PBEsol run on ordered PtSe₀.₂₅S₁.₇₅, sheet (remark: doubtful) finished: electron affinity = 4.82 eV
r2SCAN+D3(BJ) run on W₂MoS₅Se (Cm, no. 8), sheet, number of layers: 2 finished: cleavage energy = 0.47 J/m²
PBEsol run on MgZnO2 (R3m), (11-20) surface, 4.9 Å film finished: mean distance to the nearest neighbour = 1.887 Å, distance between the film's outermost nuclei = 3.236 Å, shortest distance between two atoms = 1.843 Å
PBE0@PBE run on rock-salt AlN finished: theoretical band gap = 6.68 eV [experiment: AlN (phase not stated): band gap 6.2 eV (extrapolated to 0 K, Varshni fit)]
PBE+D3(BJ) run on Hg6Se5Te (P3m1), neutral Hg vacancy (site 5 of 6), 36-atom cell, from the pure elements (remark: doubtful: it includes the strain energy of another functional's geometry) finished: formation energy = 1.96 eV
PBE run on NaCuO₂(100) surface (C2/m, no. 12), film 5.7 angstroms in thickness finished: ionization potential = 5.60 eV
PBE run on Ca₂GaSn (Amm2, no. 38) finished: density of states within about 0.2 eV of the Fermi level = 0.323 states/eV per atom, mean Fermi velocity = 4.380 10⁵ m/s
r²SCAN run on WMo₂ (P-3m1, no. 164), W-site Cr, dopant: Cr, 16.7% finished: lattice constant a = 4.445 Å, lattice constant c = 2.726 Å, mean distance from the doped site to its 8 nearest neighbours = 2.699 Å, change in volume per atom = -1.593 %
r²SCAN run on L21 VCo₂Al, neutral Co vacancy, supercell of 32 atoms finished: mean outward shift of the defect site's first shell of neighbours = -0.061 Å, largest shift of a host atom = 0.070 Å
MACE-MPA-0 (machine-learned potential) run on PtPdCo2Si3Ge (Pm) finished: formation energy = -0.53 eV per atom
optB86b-vdW run on RuPdSi2 (P21), (001) surface, 9.4 Å film finished: work function = 4.92 eV
HSE06 run on CdO, (001) film, ≈12 Å thick, Cd → Mg substitution at the outermost Cd sites finished: electron affinity = 4.12 eV
PBE run on rock-salt PbS, neutral Pb vacancy, S-rich limit, 32-atom supercell (remark: doubtful: it includes the strain energy of another functional's geometry) finished: formation energy = 0.98 eV
r2SCAN+D3(BJ)-ATM run on Li2MgZrO4 (I-4m2), (100) surface, 4.2 Å film finished: ionization potential = 5.52 eV
MACE-MPA-0 (machine-learned potential) run on Ge₂N₂O (Imm2, no. 44) finished: formation energy = -0.61 eV per atom
vdW-DF-cx run on NbWS₄ (R3m, no. 160), Nb-site Ta, substituted fraction x = 1/4 (remark: doubtful: it includes the strain energy of another functional's geometry) finished: substitution energy = 0.04 eV
MACE-MPA-0 (machine-learned potential) run on ordered Na₀.₅Li₀.₅Ta₀.₇₅Nb₀.₂₅O₃ (R3, no. 146) finished: volume = 11.8 Å³ per atom
r²SCAN run on W₂MoN₃ (P3m1, no. 156) finished: formation energy = -0.16 eV per atom
revPBE run on WCu₅(10-10) surface (P6₃22, no. 182), film 11.7 angstroms in thickness finished: theoretical band gap = 0.00 eV
r²SCAN run on Fe₂CoPt₂Ni₃ (C2/m, no. 12) finished: net magnetic moment = 1.41 μB per atom
HSE06@PBE run on alpha-PbO2-type SnO₂(001) surface (Pbcn, no. 60), film 7.9 angstroms in thickness finished: theoretical band gap = 1.93 eV [experiment: SnO2 (Pbcn): band gap 3.74 eV (film, optical transmission)]
GFN1-xTB (tight binding) run on Si₂CGe (P-4m2, no. 115) finished: density of states within about 0.4 eV of the Fermi level = 0.112 states/eV per atom
HSE06@PBE run on villiaumite (NaF) finished: theoretical band gap = 8.74 eV [experiment: band gap 11.6 eV (NaCl structure)]
r2SCAN+D3(BJ) run on ordered W₀.₅Mo₀.₅S₁.₅Se₀.₅ (P3m1, no. 156), Mo-site Fe, substituted fraction x = 1/4 finished: net spin moment of the cell = 2.067 μB, largest spin moment on one atom = 2.429 μB
PBE run on ordered LuSe₀.₇₅S₀.₂₅ (Pm-3m, no. 221) finished: density = 9.269 g/cm³, mean distance to the nearest neighbour = 2.789 Å, lattice constant a = 5.578 Å, mean distance from S to its 6 nearest neighbours = 2.789 Å, mean distance from Se to its 6 nearest neighbours = 2.789 Å
r2SCAN+rVV10 run on β-ZrNCl finished: theoretical smallest direct gap = 2.444 eV [experiment: smallest direct gap 3.4 eV (at an unstated temperature, by optical absorption)]
PBE run on CdTe finished: shear modulus (Hill average) = 13.79 GPa, Young's modulus (Hill average) = 36.67 GPa, elastic constant C11 = 47.16 GPa, elastic constant C12 = 30.23 GPa, elastic constant C44 = 19.13 GPa, Poisson's ratio (Hill average) = 0.330 [experiment: shear modulus 14.2 GPa, Young's modulus 36.5 GPa (polycrystal, 298 K, hot-pressed), C11 53.51 GPa (zincblende, 298 K), C12 37.4 GPa (single crystal, 300 K), C44 20.4 GPa (cubic), Poisson's ratio 0.4]
PBEsol run on C54-TiSi₂(010) surface, film 8.2 angstroms in thickness finished: density of states within about 0.2 eV of the Fermi level = 0.530 states/eV per atom
PBE run on CaZrCo₄Si₄ (C2/m, no. 12) (remark: doubtful: it includes the strain energy of another functional's geometry) finished: formation energy = -0.63 eV per atom
AM05 run on HfNbTiGeO₈ (P222, no. 16) finished: theoretical band gap = 0.00 eV
HSE06@PBE run on YBiTe3 (R3m) finished: theoretical smallest direct gap = 1.225 eV
LDA run on rhombohedral MoS₂, sheet, 1 monolayer finished: ionization potential = 6.17 eV [experiment: MoS2 (2H monolayer, P63/mmc): ionisation energy 6.02 eV (monolayer, UPS)]